compound & space group & system & theory & result & lab value \\
\hline
Li3Sb & #225 & +3% (001) biaxial strain, out-of-plane dimension fixed & DFT-HSE06 & computed bandgap 1.06 eV & unstrained Li3Sb (β, Fm-3m): band gap 1.25 eV \\
Zr2N & Pnnm & - & DFT-PBEsol & electron-phonon interaction constant lambda 0.364; electronic MFP λe (T = 300 K) 7.141 nm & - \\
LaYPd4Al2 & #187 & - & DFT-HSE06 & D(E) averaged from about 0.2 eV below to about 0.2 eV above EF 0.426 states/eV per atom & - \\
AgZrTa & Cmme & - & DFT-PBEsol & bulk modulus 131 GPa & - \\
AlSbO4 & #65 & - & mBJ & computed direct gap Eg,dir 3.500 eV & - \\
L12 Fe3Pt & #221 & +3% (111) biaxial strain, out-of-plane dimension fixed & DFT-HSE06 & D(E) averaged from about 0.2 eV below to about 0.2 eV above EF 0.274 states/eV per atom; spin polarization near the Fermi level -34.05 %; maximum atom-resolved spin moment 3.322 Bohr magnetons & unstrained Fe3Pt (Pm-3m): ordered moment 2.7 μB (for Fe) \\
YRhTe & #216 & - & DFT-PBEsol & bulk modulus 110 GPa & - \\
BaCdO2 & #166 & - & DFT (LDA) & min. optical phonon freq. at Γ (imag. as negative) 77.17 cm⁻¹ & - \\